DFT results

Compound	Symmetry	Case	Theory	Result	measured
La2NiIrO6	P21/c	-	r²SCAN+U	maximum local moment m$_{max}$ 1.66 μ_B; spontaneous magnetization 0.09 T; FM stabilisation energy against the most favourable competing order -8 meV per magnetic atom	-
monoclinic LaAl$_{3}$Te$_{6}$	C2/c	-	r²SCAN+rVV10	net spin moment 0.00 μB per atom	-
hexagonal Pd$_{6}$GeSb$_{2}$	P$\bar{6}$2m	-	r²SCAN	theoretical density 10.52 g/cm3; energy above the convex hull of competing phases 8 meV per atom; atomization energy per atom 4.19 eV/atom; DOS at the Fermi level 0.48 per eV per atom	-
rhombohedral Fe$_{3}$Pt$_{4}$(11$\bar{2}$0) surface	R3	-	r²SCAN	specific surface energy 1.88 J m⁻²	-
Y2ScZrO5N	R3m	-	r²SCAN	heat of formation -3.45 eV/atom	-
monoclinic Mg$_{2}$InC	C2/m	-	r²SCAN	heat of formation -0.01 eV/atom	-
monoclinic Ca$_{2}$PtGeP$_{4}$	C2/c	-	r²SCAN	volume 21.3 Å³/atom	-
monoclinic CaSeO$_{4}$	C2/c	-	HSE	calculated smallest direct gap 2.95 eV; calculated band gap with SOC 2.95 eV	-
rhombohedral MgReO$_{3}$	R3c	-	HSE	calculated smallest direct gap 2.90 eV	-
tetragonal ZnFe$_{2}$S$_{4}$	I$\bar{4}$2m	-	r²SCAN	theoretical density 3.55 g/cm3; atomization energy per atom 3.85 eV/atom	-
orthorhombic SrMo$_{2}$O$_{6}$	Pmma	-	r²SCAN	volume 15.3 Å³/atom	-
LaNbF7	P21/c	-	r²SCAN+rVV10	volume 12.7 Å³/atom	-
cubic Mn$_{4}$C	Pm$\bar{3}$m	-	r²SCAN	magnetization allowing for noncollinear spins 0.57 T; energy gain of the most stable spin configuration, collinear or otherwise, over ferromagnetic alignment 284 meV per magnetic atom	-
Mn2Ga3	P4/mmm	(001) surface	r²SCAN	specific surface energy 1.17 J m⁻²	-
monoclinic NaGaH$_{4}$	P2$_{1}$/c	-	r²SCANh	heat of formation -0.02 eV/atom	-
rhombohedral NaMnP	R$\bar{3}$m	-	r²SCAN	maximum local moment m$_{max}$ 3.95 μ_B; spontaneous magnetization 0.00 T; FM stabilisation energy against the most favourable competing order -345 meV per magnetic atom	NaMnP (P4/nmm): ordered moment 3.63 μB (for Mn, at 15 K, by neutron diffraction)
trigonal CoSn$_{2}$O$_{6}$	P$\bar{3}$m1	-	r²SCAN+U+rVV10	volume 11.9 Å³/atom	-
rock salt BaO	-	-	diffusion Monte Carlo on cohesion (with LDA's fixed nodes)	DMC atomization energy per atom 5.04 eV/atom	cohesive energy 5.09 eV per atom
orthorhombic CdInSiO$_{4}$F	P2$_{1}$2$_{1}$2$_{1}$	spin polarization neglected	r²SCAN	volume 12.3 Å³/atom	-
orthorhombic BaMn$_{3}$Se$_{4}$	Pnma	-	r²SCAN	heat of formation -1.24 eV/atom	-
triclinic As$_{4}$Te$_{4}$	P$\bar{1}$	spin polarization neglected	r²SCAN+rVV10	theoretical density 5.52 g/cm3; atomization energy per atom 2.73 eV/atom	-
Mg3ScAlN4	C2/c	-	r²SCAN	theoretical density 3.18 g/cm3; energy above the convex hull of competing phases 16 meV per atom; atomization energy per atom 4.89 eV/atom	-
tetragonal LaMoN$_{3}$(102) surface	P4mm	-	r²SCAN	specific surface energy 1.18 J m⁻²	-
monoclinic BaNi$_{2}$TiO$_{6}$	C2/m	-	r²SCAN+U	maximum local moment m$_{max}$ 1.72 μ_B; spontaneous magnetization 0.05 T; Fermi-level spin polarization magnitude 100 %; FM stabilisation energy against the most favourable competing order -36 meV per magnetic atom	-
orthorhombic Ba$_{2}$OsC$_{2}$	Pnma	-	r²SCAN	heat of formation -0.05 eV/atom	-
triclinic Sc$_{3}$In$_{3}$N$_{2}$O$_{2}$F$_{20}$	P1	start: r²SCAN	G₀W₀@r²SCAN	minimum direct G0W0 band gap (r2SCAN starting point) 7.31 eV; G₀W₀/r²SCAN gap difference E$_{g}$(direct) − E$_{g}$(fundamental) 0.05 eV	-
triclinic BiSbF	P$\bar{1}$	-	r²SCAN+rVV10	volume 24.5 Å³/atom	-
Y2AgIn2	Pmc21	-	r²SCAN	theoretical density 6.91 g/cm3; energy above the convex hull of competing phases 37 meV per atom; atomization energy per atom 3.70 eV/atom; DOS at the Fermi level 0.47 per eV per atom	-
orthorhombic ZnVN$_{2}$(100) surface	Pna2$_{1}$	-	r²SCAN	vacuum work function 4.12 eV	-
B2 ScPt	Pm-3m	-	r²SCAN	heat of formation -1.30 eV/atom	formation enthalpy -209.6 kJ/mol
Fe2VS4	C2	-	r²SCAN+rVV10	heat of formation -0.73 eV/atom	-
tetragonal LiBa$_{4}$OsO$_{4}$(BO$_{3}$)$_{2}$	I$\bar{4}$2m	-	r²SCAN	heat of formation -2.60 eV/atom	-